{"formula": "Sb2S3", "sg": "P21/c", "experiment": "Sb2S3 (Pnma): volume 24.33 Å³/atom (225 K, diffraction)", "xc": "r2SCAN+rVV10", "volume [Å³/atom]": 26.1}
{"formula": "Nb8Fe", "sg": "R-3", "case": "(10-10) surface", "xc": "r2SCAN+rVV10", "work function [eV]": 4.57}
{"formula": "Gd2ReO5", "sg": "P4/n", "xc": "r²SCAN", "formation energy [eV/atom]": -3.02}
{"formula": "fcc Th", "case": "spin-orbit: if heavy", "xc": "Ziman's formula (on r2SCAN's electron-phonon coupling, with PBEsol's spin-orbit correction)", "rise of the phonon-limited resistivity with temperature at 300 K in r2SCAN, with any correction for spin-orbit coupling [% per K]": 0.341}
{"formula": "Cd2Zn2Te3S", "sg": "C2", "xc": "HSE06", "computed band gap [eV]": 1.81}
{"formula": "scheelite SrWO4", "sg": "I41/a", "case": "temperature: 300", "experiment": "thermal conductivity 2.95 W/(m K) (along c, at 303 K, by the laser flash method, on a single crystal)", "xc": "HSE06", "lattice thermal conductivity along c at 300 K by the Boltzmann equation in HSE06 [W/(m K)]": 2.51}
{"formula": "AgV2O6", "sg": "P-1", "xc": "r2SCAN+U", "magnetic moment [μB/atom]": 0.00}
{"formula": "SrGa3Ge", "sg": "I4mm", "xc": "LDA", "density [g/cm³]": 6.04, "energy above competing phases [meV/atom]": 30, "states at Fermi level [per eV per atom]": 0.25}
{"formula": "9R Li", "sg": "R-3m", "case": "(01-15) surface", "experiment": "Li (Im-3m): work function 2.93 eV", "xc": "r2SCAN+rVV10", "work function [eV]": 3.18}
{"formula": "cristobalite-type BPO4", "sg": "I-4", "xc": "r2SCAN for the defects, against the other code's G0W0 band edges", "p-type doping limit above G0W0's valence-band top [eV]": 2.62, "n-type doping limit below G0W0's conduction-band bottom [eV]": 2.80}
{"formula": "Sc2O2S", "sg": "P63/mmc", "xc": "derived from AMSET without the carriers' screening of phonons (r2SCAN's bands fitted to HSE06's, with spin-orbit coupling), and from the phonons' Boltzmann equation (r2SCAN+rVV10)", "peak figure of merit with electrons at 600 K for the lattice scaled from 300 K": 0.0393}
{"formula": "Ta5W3", "sg": "P4/mmm", "xc": "r²SCAN", "formation energy [eV/atom]": -0.08}
{"formula": "SrNdSi4", "sg": "I-4m2", "xc": "r²SCAN", "shear modulus [GPa]": 47, "Young's modulus [GPa]": 115}
{"formula": "KSbP2S6", "sg": "P2_1", "case": "(10-2) surface", "xc": "r²SCAN", "surface energy [J/m2]": 0.15}
{"formula": "Ti3N2", "sg": "R-3c", "xc": "r2SCAN with the coupling to phonons", "Sommerfeld coefficient γ in r2SCAN, with any correction for spin-orbit coupling [mJ/(mol K²)]": 6.08}
{"formula": "Tl3ScSe3", "sg": "P2_1/m", "xc": "HSE06, on the structure from r2SCAN+rVV10, of the electrons alone, at long wavelengths", "birefringence in HSE06": 0.112, "refractive index in HSE06": 2.969}
{"formula": "ZnGa4Sb4Te", "sg": "R3m", "xc": "r2SCAN+rVV10", "shear modulus [GPa]": 33, "Young's modulus [GPa]": 82}
{"formula": "Mg2RhSi", "sg": "P6_3/mmc", "xc": "time-dependent r2SCAN", "main peak of electron energy loss by TDDFT [eV]": 16.8}
{"formula": "In4Sb3As", "sg": "P-43m", "xc": "r2SCAN+rVV10", "volume [Å³/atom]": 33.0}
{"formula": "LiInS2", "sg": "Pna21", "experiment": "band gap 3.57 eV (orthorhombic)", "xc": "DD-RSH-CAM with spin-orbit coupling", "computed band gap [eV]": 4.09}
{"formula": "Ba2Bi2O2Te3", "sg": "C2/m", "xc": "r2SCANh, of the electrons alone, at long wavelengths", "birefringence": 1.394, "refractive index": 3.114}
{"formula": "PuPd8", "sg": "I4/mmm", "xc": "r2SCAN, with independent particles", "film's extinction coefficient k at 193 nm": 1.80, "film's refractive index n at 193 nm": 1.09, "thickness for an optical density of 3 at 193 nm [nm]": 62}
{"formula": "LuPt", "sg": "Pnma", "xc": "r²SCAN", "volume [Å³/atom]": 20.7}
{"formula": "Ge2TeS", "sg": "P2_1/m", "xc": "r2SCAN+rVV10", "formation energy [eV/atom]": -0.11}